formula, space group, system, theory, remark, enthalpy of formation [eV per atom], lab value
β-LiAl, Fd-3m, -, PBEsol+D3(BJ), -, -0.18, formation enthalpy = -48.6 kJ/mol (experimental value quoted from Barin's thermochemical tables)
LaY3O6, R32, "38% unlike-species pairs, R3 ordering", MACE-MPA-0 (machine-learned potential), -, -3.63, -
Sn2GeSb, Cm, -, DFT-PBE, doubtful: it includes the strain energy of another functional's geometry, 0.11, -
Hf3Si3P8, C2, -, PET-OMat-S+D3(BJ) (machine-learned potential), -, -0.36, -
HfTi2VSi4, Pmmm, -, DFT-r2SCAN, -, -0.42, -
ZrN, P-6m2, -, r2SCAN+rVV10, doubtful: it includes the strain energy of another functional's geometry, -1.67, ZrN (Fm-3m): formation enthalpy = -87 kcal/mol (298 K)
GeSb2S2Te2, Imm2, -, DFT-PBEsol, -, -0.08, -
α-MnTe, P63/mmc, -, DFT-PBE, not the ground state; doubtful, -0.09, "formation enthalpy = -109.2 kJ/mol, or -0.5659 eV/atom (hexagonal, 298 K)"